{"compound": "TlCl", "space_group": "Pm-3m", "method": "SCAN", "cell volume per atom [Å3/atom]": 27.8, "measured": "volume 29.68 Å³/atom (diffraction)"}